Computed values

| Formula | Symmetry | Case | Method | Remark | Result | measured |
|---|---|---|---|---|---|---|
| Al4TeSe2S | R3m | - | DFT-LDA | - | lowest optical phonon at the zone centre (negative if imaginary) 22.17 cm⁻¹ | - |
| ReMoO6 | P4mm | - | PET-MAD-S 1.6 (machine-learned potential) | - | lowest optical phonon at the zone centre (negative if imaginary) -29.30 cm⁻¹ | - |
| Cs3NbO8 | I-42m | - | DFT (PBEsol) | - | lowest optical phonon at the zone centre (negative if imaginary) 34.62 cm⁻¹; mean electronic relative permittivity 3.038; long-wavelength refractive index (mean over directions) 1.743; birefringence (extraordinary less ordinary index) -0.005 | - |
| SrZrN2 | R-3m | (0001) biaxial strain, ε = -0.8% | PET-MAD-S 1.6 (machine-learned potential) | - | lowest optical phonon at the zone centre (negative if imaginary) 108.8 cm⁻¹ | - |
| Ta2NbPN2 | Pm | - | MACE-MPA-0 (machine-learned potential) | - | lowest optical phonon at the zone centre (negative if imaginary) 72.04 cm⁻¹ | - |
| ordered Sc0.8Al0.2N | I4/mmm | - | SevenNet-l3i5 (machine-learned potential) | - | lowest optical phonon at the zone centre (negative if imaginary) -170.0 cm⁻¹ | - |
| CuPt-ordered Ga0.5Al0.5As | - | - | DFT (r2SCAN) | - | lowest optical phonon at the zone centre (negative if imaginary) 70.59 cm⁻¹ | - |
| ordered Cd0.5Zn0.5Te | P-4m2 | - | r²SCAN+D3(BJ)-ATM | - | lowest optical phonon at the zone centre (negative if imaginary) 43.67 cm⁻¹ | - |
| KSn2Cl5 | I4/mcm | at 1 GPa | DFT (r2SCAN) | - | lowest optical phonon at the zone centre (negative if imaginary) 28.66 cm⁻¹; mean electronic relative permittivity 4.072; long-wavelength refractive index (mean over directions) 2.018; birefringence (extraordinary less ordinary index) -0.264 | - |
| Na2O | Pn-3m | - | SevenNet-0 (machine-learned potential) | - | lowest optical phonon at the zone centre (negative if imaginary) -95.15 cm⁻¹ | - |
| MnFePt6 | Fm-3m | - | PET-OMat-S (machine-learned potential) | not the ground state | lowest optical phonon at the zone centre (negative if imaginary) 60.16 cm⁻¹ | - |
| TiMo2 | I4/mmm | - | PET-OMat-S (machine-learned potential) | - | lowest optical phonon at the zone centre (negative if imaginary) 203.9 cm⁻¹ | - |
| ordered ZnS0.5Se0.5 | P-4m2 | (110) biaxial strain, ε = +1.6% | Stillinger-Weber (force field) | - | lowest optical phonon at the zone centre (negative if imaginary) 137.9 cm⁻¹ | - |
| IrPdNi2Si4 | Pm | - | SevenNet-l3i5 (machine-learned potential) | - | lowest optical phonon at the zone centre (negative if imaginary) 74.20 cm⁻¹ | - |
| ordered Mg0.25Zn0.75O | P3m1 | - | rigid-ion Morse (force field) | - | lowest optical phonon at the zone centre (negative if imaginary) 78.32 cm⁻¹ | - |
| Sc2S2Se | P-3m1 | - | PET-OMat-S+D3(BJ) (machine-learned potential) | - | lowest optical phonon at the zone centre (negative if imaginary) -29.54 cm⁻¹ | - |
| Cu12Sn3Sb | Pmm2 | - | MACE-MPA-0 (machine-learned potential) | - | lowest optical phonon at the zone centre (negative if imaginary) 47.77 cm⁻¹ | - |
| WMoS2Se2 | - | two-dimensional crystal, uniaxial strain of +1.6% parallel to the shortest primitive vector | DFT (PBE) | - | lowest optical phonon at the zone centre (negative if imaginary) 113.3 cm⁻¹ | - |
| WMoN2 | Pmm2 | - | SevenNet-0 (machine-learned potential) | - | lowest optical phonon at the zone centre (negative if imaginary) 75.85 cm⁻¹ | - |
| TiNbSi2 | Immm | - | DFT (PBEsol) | - | lowest optical phonon at the zone centre (negative if imaginary) 71.45 cm⁻¹ | - |
| cubic BaSnO3 | Pm-3m | ε = +1% along [111], all other strain components zero | rigid-ion Morse (force field) | - | lowest optical phonon at the zone centre (negative if imaginary) 135.0 cm⁻¹ | - |
| Ag2Ga3 | P-3m1 | - | MACE-MPA-0 (machine-learned potential) | - | lowest optical phonon at the zone centre (negative if imaginary) 45.24 cm⁻¹ | - |
| β1-NiZn | - | (001) biaxial strain, ε = +3% | DFT (PBEsol) | - | lowest optical phonon at the zone centre (negative if imaginary) 253.7 cm⁻¹ | - |
| SnPt2S6 | P-31m | +2% (0001) biaxial strain, out-of-plane dimension fixed | PBE+D3(BJ) | - | lowest optical phonon at the zone centre (negative if imaginary) 84.12 cm⁻¹ | - |
| rutile TiO2 | P42/mnm | -0.75% biaxial strain in the (001) plane | DFT (PBEsol) | - | lowest optical phonon at the zone centre (negative if imaginary) 79.28 cm⁻¹ | - |
| 2H-SiC | P63mc | starting from the wurtzite structure | DFT (PBEsol) | - | lowest optical phonon at the zone centre (negative if imaginary) 253.2 cm⁻¹; mean electronic relative permittivity 7.144; long-wavelength refractive index (mean over directions) 2.673; birefringence (extraordinary less ordinary index) 0.071 | electronic permittivity 6.51 (in the basal plane, long-wavelength limit of Cauchy fit to measured indices), refractive index 2.6686 (2H, at 500 nm); SiC (phase not stated): size of the birefringence 0.043 (visible) |
| TeO3 | R-3c | - | DFT (PBEsol) | - | lowest optical phonon at the zone centre (negative if imaginary) 197.7 cm⁻¹; mean electronic relative permittivity 5.298; long-wavelength refractive index (mean over directions) 2.302 | - |
| SrCaTi2O6 | P4mm | fixed SrPbTi2O6 cell | DFT (PBEsol) | - | lowest optical phonon at the zone centre (negative if imaginary) -57.84 cm⁻¹; mean electronic relative permittivity 5.904; long-wavelength refractive index (mean over directions) 2.430; birefringence (extraordinary less ordinary index) -0.105 | - |
| 1T-SnSe2 | P-3m1 | (0001) biaxial strain, ε = +1.2% | revPBE+D3(BJ) | - | lowest optical phonon at the zone centre (negative if imaginary) 133.8 cm⁻¹ | - |
| InGaSc2N4 | P3m1 | - | DFT (PBE) | - | lowest optical phonon at the zone centre (negative if imaginary) 74.41 cm⁻¹ | - |
| GaAlNP | P3m1 | - | DFT (PBEsol) | - | lowest optical phonon at the zone centre (negative if imaginary) 109.4 cm⁻¹ | - |
| ordered GeS0.25Se0.75 | Imma | - | SevenNet-l3i5 (machine-learned potential) | - | lowest optical phonon at the zone centre (negative if imaginary) -131.3 cm⁻¹ | - |